r2SCAN run on body-centered cubic Mo finished: volume per atom = 15.7 Å^3/atom [measured: volume 15.59 Å³/atom (diffraction)]
r2SCAN run on ordered Sn0.8Ge0.2S0.6Te0.4 (space group No. 160), +1% (0001) biaxial strain finished: strain energy = 1.114 meV per atom, ⟨σ∥⟩ (tension positive) = 0.692 GPa
PET-OMat-S (machine-learned potential) run on ZnBe3SSe3 (space group No. 160) finished: GH = 45.28 GPa, Young's modulus (Voigt–Reuss–Hill average) = 112.4 GPa, elastic stiffness constant C11 = 139.0 GPa, elastic stiffness constant C12 = 41.45 GPa, elastic stiffness constant C13 = 35.66 GPa, elastic stiffness constant C33 = 148.4 GPa
PBE run on MoNbO4, 2D sheet, in-plane strain: +3.6%, biaxial (remark: doubtful) finished: mean density of states in a window of roughly ±0.2 eV centred on EF = 0.305 states/eV per atom
r2SCAN run on cubic SnKI3 finished: volume per atom = 48.0 Å^3/atom
PBE run on CrVTaC (space group No. 164), P = 3 GPa finished: mean density of states in a window of roughly ±0.2 eV centred on EF = 0.682 states/eV per atom
PBE run on LiAuTa2O6 (space group R3) (remark: doubtful) finished: hole eff. mass (directional harmonic avg.) = 1.509 m_0
PBE run on ordered CoPtSi0.5Ge0.5 (space group No. 187) finished: mean density of states in a window of roughly ±0.2 eV centred on EF = 0.659 states/eV per atom, DOS spin polarization near EF = -20.45 %, max. atomic spin moment ms = 0.995 μB
RPBE run on PtSe2, 2D sheet, in-plane strain: -1%, biaxial finished: electron affinity = 4.23 eV
WC run on wurtzite AlSb (space group P63mc), +1% biaxial strain in the (11-20) plane finished: volume per atom = 30.0 Å^3/atom [measured: unstrained AlSb (F-43m): volume 28.86 Å³/atom (diffraction)]
rev-vdW-DF2 run on ordered Si3.5Ge0.5C3 (space group No. 160), P = 2 GPa finished: mean density of states in a window of roughly ±0.4 eV centred on EF = 0.128 states/eV per atom
PBEsol run on Ni3S2 (space group No. 155) finished: cell length a = 5.637 angstrom, unit-cell edge length c = 7.002 angstrom, ρ = 6.209 g/cm^3, mean nearest-neighbour distance = 2.217 angstrom, shortest center-to-vertex distance in the Ni coordination polyhedron = 2.217 angstrom, longest Ni–X distance (X = first-shell neighbor) = 2.494 angstrom [measured: a = 5.746, c = 7.134 Å (heazelwoodite, rhombohedral), density 5.82 g/cm³ (heazlewoodite)]
PET-OMat-S+D3(BJ) (machine-learned potential) run on SiSe2 (space group No. 136) finished: volume per atom = 20.9 Å^3/atom [measured: SiSe2 (Ibam): volume 28.28 Å³/atom (diffraction)]
PBE+D3(BJ) run on InSbSeTe2, 2D sheet finished: computed smallest direct gap = 0.735 eV
r2SCAN+D3(BJ) run on AlB4N3P2 (space group No. 8) finished: electron band mass = 0.52 m_0
HSE06 run on ordered Ga0.5In0.5N (space group No. 156) finished: computed band gap Eg = 1.43 eV [measured: Ga0.5In0.5N (alloy, wurtzite, P63mc): band gap 1.75 eV (film, 295 K, optical absorption)]
PBE run on ordered Zr0.25Ti0.75O2 (space group No. 65) finished: longest Zr–X distance (X = first-shell neighbor) = 2.101 angstrom
PET-OMAD-S (machine-learned potential) run on CSi3 (space group No. 115) finished: bulk elastic modulus = 129 GPa
r2SCAN run on ordered AlP0.25As0.75 (space group No. 160) (remark: doubtful: it includes the strain energy of another functional's geometry) finished: ΔHf = -0.65 eV/atom
PET-OMat-S (machine-learned potential) run on VHf4Ta3Si8 (space group No. 25) finished: ΔHf = -0.35 eV/atom
rigid-ion Morse (force field) run on ordered BaZr0.5Ti0.5O3 (space group No. 25), P = 9 GPa (remark: doubtful) finished: volume per atom = 13.2 Å^3/atom
mBJ run on ordered InP0.375As0.625 (space group No. 6), ordered Pm structure with 33% unlike-atom pairs finished: computed smallest direct gap = 0.827 eV
PBEsol run on Cd3SSe2 (space group R3), +1% biaxial strain in the (0001) plane finished: volume per atom = 27.3 Å^3/atom
PBE run on IrCoGeSi (space group P21), -1.5% uniaxial strain along [100] finished: longest Ge–X distance (X = first-shell neighbor) = 2.997 angstrom, average lateral strain = 0.583 %
PBE+D4 run on gamma-InSe finished: wavenumber of the lowest-lying optical phonon at the Brillouin zone centre (negative if imaginary) = 36.35 cm⁻¹
mBJ run on ordered Na0.5Li0.5Ta0.5Nb0.5O3 (space group No. 146), +2% (10-10) biaxial strain finished: computed band gap Eg = 3.97 eV
PBE run on AlAs (space group No. 194) finished: mean density of states in a window of roughly ±0.2 eV centred on EF = 0.246 states/eV per atom, Fermi velocity averaged over the Fermi surface = 4.600 10⁵ m/s
PBE run on Ni3Pt4Fe3Mn2 (space group No. 38), +1.5% strain applied along the [001] axis finished: cell length a = 3.662 angstrom, cell parameter along the b axis = 16.15 angstrom, unit-cell edge length c = 5.451 angstrom, ρ = 12.71 g/cm^3, mean nearest-neighbour distance = 2.619 angstrom, shortest center-to-vertex distance in the Pt coordination polyhedron = 2.627 angstrom
SCAN run on Heusler ZrCu2Al (space group Fm-3m) finished: mean density of states in a window of roughly ±0.2 eV centred on EF = 0.290 states/eV per atom, Fermi velocity averaged over the Fermi surface = 7.764 10⁵ m/s
PBEsol run on Fe2Co3Ga (space group P4/mmm) finished: magnetization M = 1.59 μB/atom
PBEsol run on HSnPO3, sheet finished: hole eff. mass (directional harmonic avg.) = 1.325 m_0
PBE+D3(BJ) run on SnS2 (space group No. 122) finished: transverse acoustic velocity vT in polycrystalline form = 1.772 km s⁻¹, elastic Debye temperature θD = 196.5 K